crystal  space group  system  method  remark  result  measured
tetragonal Cs3Hf2F11  I4/mmm  -  DFT-r2SCAN  -  ρ 4.52 g cm⁻³; decomposition energy (negative if stable) 35 meV/atom; E_coh 5.28 eV atom⁻¹  -
orthorhombic Rb2AgNbS4  Pccm  -  r2SCAN+rVV10  -  net magnetization 0.00 μ_B/atom  -
tetragonal LaYIr4P4  P4mm  -  DFT-r2SCAN  -  cell volume per atom 16.5 Å3/atom  -
orthorhombic Pd9Se  Cmmm  -  DFT-PBE  -  calculated bandgap energy 0.00 eV  -
triclinic NiCr2S2Cl4  P-1  -  r2SCAN+rVV10  -  formation energy from the elements -1.19 eV atom⁻¹  -
Fe7Co4Si5  Amm2  -  DFT-r2SCAN  -  net magnetization 1.00 μ_B/atom  -
Li3BN2  P21/c  -  r2SCANh  -  net magnetization 0.00 μ_B/atom  -
triclinic Si3(NH3)NH4Br7  P1  -  r2SCAN+D4  -  formation energy from the elements -0.58 eV atom⁻¹  -
GdThAsO2  Cmce  -  DFT-r2SCAN  -  net magnetization 0.00 μ_B/atom  -
hollandite NaMn4O8  -  -  DFT-r2SCAN  the magnetic order is undecided  maximum local magnetic moment 2.85 μ_B; μ_0M_s 0.09 T; abs((N_↑ − N_↓)/(N_↑ + N_↓)) at E_F 100 %; energy advantage of parallel spin alignment over the best alternative arrangement -16 meV per magnetic atom  -
tetragonal Cs2CrI4  P4/mmm  -  r2SCAN+rVV10 fit to orders, mean field  -  molecular-field Néel point (fit to ordered spin states) 25 K  -
tetragonal LiMnCrF6  P42nm  -  r2SCAN+U  -  net magnetization 0.00 μ_B/atom  LiMnCrF6 (phase not stated): saturation moment per atom = 0.456 μB (4.2 K)
hexagonal CsLi2Ba2CaF9  P63/mmc  -  DFT-r2SCAN  -  calculated bandgap energy 7.52 eV  -
tetragonal La2CrO6  I-42m  -  DFT-PBE  -  calculated minimum direct band gap 2.56 eV  La2CrO6 (C2/c): band gap = 2.39 eV (powder, diffuse reflectance absorption edge)
LiP  P21/c  -  DFT-PBE  -  cell volume per atom 15.7 Å3/atom  volume = 15.58 Å³/atom (diffraction)
tetragonal YNi2Si2  P4/nmm  -  DFT-r2SCAN  -  formation energy from the elements -0.87 eV atom⁻¹  -
FeCrCl4  P-1  -  r2SCAN+U  -  formation energy from the elements -1.27 eV atom⁻¹  -
monoclinic Li2SiP2  Cc  -  DFT-r2SCAN  -  electronic dielectric permittivity ε_el (r2SCAN meta-GGA) 7.79  -
hexagonal MgCoNi2B2  P6222  non-spin-polarized  DFT-r2SCAN  -  cell volume per atom 9.8 Å3/atom  -
hexagonal Ta3Ni3Si2B  P-62m  -  DFT-r2SCAN  -  net magnetization 0.00 μ_B/atom  -
pyrite-type ruthenium ditelluride  -  -  DFT-HSE06  -  calculated bandgap energy 0.70 eV  band gap = 0.39 eV (single crystal, optical absorption)
rhombohedral Ag4Sn3Se5  R3m  -  DFT-PBE  -  net magnetization 0.00 μ_B/atom  -
orthorhombic Ba2Mn3ZnAs4  C222  -  DFT-r2SCAN  -  ρ 5.71 g cm⁻³; decomposition energy (negative if stable) 18 meV/atom; E_coh 3.61 eV atom⁻¹  -
orthorhombic Si (elemental silicon)  Pmmn  -  DFT-r2SCAN  -  calculated bandgap energy 0.91 eV  Si (diamond structure, Fd-3m): band gap = 1.12 eV
LiFe6PdN2  Cmme  -  DFT-r2SCAN  -  maximum local magnetic moment 3.05 μ_B; μ_0M_s 1.76 T; abs((N_↑ − N_↓)/(N_↑ + N_↓)) at E_F 62 %; energy advantage of parallel spin alignment over the best alternative arrangement 21 meV per magnetic atom  -
monoclinic Zr2I3Cl  P21/m  -  r2SCAN+rVV10  -  ρ 5.55 g cm⁻³; decomposition energy (negative if stable) 52 meV/atom; E_coh 4.18 eV atom⁻¹  -
triclinic Y2HgF7  P-1  -  DFT-PBE  -  cell volume per atom 15.1 Å3/atom  -
cubic Mg4Bi3  I-43d  -  r2SCAN+rVV10  -  formation energy from the elements -0.22 eV atom⁻¹  -
monoclinic Cs4NiAu3O  Cm  -  DFT-PBE  -  net magnetization 0.00 μ_B/atom  -
SrSnN2  R-3m  -  r2SCAN+rVV10  -  net magnetization 0.00 μ_B/atom  -
rhombohedral Cs4RbAgBi2  R-3m  -  r2SCAN+rVV10  -  net magnetization 0.00 μ_B/atom  -
monoclinic LiAg2NiSbO5  C2/m  -  r2SCAN+U  -  net magnetization 0.00 μ_B/atom  -